DFT results

rhombohedral Ga4AlP4As(11-20) surface (R3m, rhombohedral), 7.8 Å thick by WC => ionization energy 5.3 eV
orthorhombic HfZrN(100) surface (Cmmm, orthorhombic), 7.5 Å thick by DFT-PBEsol => work function 3.6 eV
orthorhombic MgCd3HgTe5(100) surface (Imm2, orthorhombic), 9.4 Å thick by DFT (LDA) (remark: doubtful: it includes the strain energy of another functional's geometry) => surface energy 0.4 J/m2
zinc-blende SnC(110) surface (F-43m, cubic), hydrogen-terminated film, 5.3 Å thick by DFT-PBEsol => electron affinity 2.4 eV
Hf2VRh (P4/mmm), (110) surface, 4.5 Å film by DFT-r2SCAN => density of states within about 0.2 eV of the Fermi level 1.065 states/eV per atom
cubic MoNiSi (F-43m, cubic), point defect Pd_{Ni}, substituted fraction x = 1/8 by rSCAN (remark: doubtful: it includes the strain energy of another functional's geometry) => substitution energy 1.1 eV
trigonal InGa3P4(11-20) surface (P3m1, trigonal), 4.0 Å thick by DFT-PBE => ionization energy 5.7 eV
monoclinic Sn2Pt2S7Se (Cm, monoclinic) by r²SCAN+D3(BJ) => energy of formation -0.5 eV/atom
Tl2PdCl4 (P4/mmm), Pb substituting for Tl, 1 in 8 by PET-OMAD-S (machine-learned potential) => substitution energy -0.2 eV
monoclinic SnZrF6 (P2/c, monoclinic), two-dimensional structure, number of layers: 1 by PBE0@PBE => calculated smallest direct gap 7.101 eV
orthorhombic BaCl2 (Pnma), (001) surface, 18.7 Å film by PET-MAD-S 1.6 (machine-learned potential) => surface energy 0.3 J/m2
rhombohedral GaAlO3 (R-3, rhombohedral), point defect Zn_{Al}, Zn doping level: 25% by DFT-PBEsol => net spin moment of the cell 0.999 μB, largest spin moment on one atom 0.108 μB
TaN (P63/mmc), O substituting for N, 1 in 18 by DFT-PBE => density of states within about 0.4 eV of the Fermi level 0.120 states/eV per atom
pyrite-type SnO2(001) surface (Pa-3, cubic), 5.1 Å thick by DFT-PBEsol => mean distance to the nearest neighbour 2.011 Å, distance between the film's outermost nuclei 4.198 Å, shortest distance between two atoms 1.973 Å
NiTeSe (P3m1), neutral Se vacancy, 27-atom cell by rev-vdW-DF2 => density of states within about 0.4 eV of the Fermi level 0.542 states/eV per atom
orthorhombic In5NP3As(010) surface (Imm2, orthorhombic), 4.1 Å thick by DFT-PBEsol => electron affinity 4.5 eV
AlCl3, point defect Ge_{Al} in a sheet, Ge doping level: 25% by DFT-PBE => calculated widest gap near the Fermi level 3.450 eV, calculated gap between filled and empty levels 0.193 eV
zinc-blende GaAs(110) surface (F-43m, cubic), 4.0 Å thick by DFT-HSE06 => calculated smallest direct gap 2.514 eV; vs observed: bulk GaAs (zincblende, F-43m): band gap 1.42 eV (298 K)
cubic AlN (F-43m, cubic) by PBE0@PBE => calculated smallest direct gap 6.216 eV; vs observed: AlN (F-43m): smallest direct gap 5.93 eV (film, spectroscopic ellipsometry)
orthorhombic Ga2SeS (Pmn2_1, orthorhombic) by GW (G₀W₀@PBE) => calculated band gap 2.2 eV
tetragonal MgTaNbO6(100) surface (P4_2nm, tetragonal), 9.5 Å thick by DFT-PBEsol => ionization energy 8.0 eV
trigonal InGaP2 (P3m1, trigonal) by DFT-PBEsol => calculated band gap 0.6 eV; vs observed: InGaP2 (phase not stated): band gap 1.8 eV
tetragonal Ti2CTe2 (I4/mmm, tetragonal), two-dimensional structure, number of layers: 1 by rev-vdW-DF2 => calculated band gap 0.0 eV
monoclinic Sb8Se5S7 (Pm, monoclinic) by PET-MAD-S 1.6+D3(BJ) (machine-learned potential) => shear modulus (Hill average) 13.75 GPa, Young's modulus (Hill average) 34.42 GPa, Poisson's ratio (Hill average) 0.252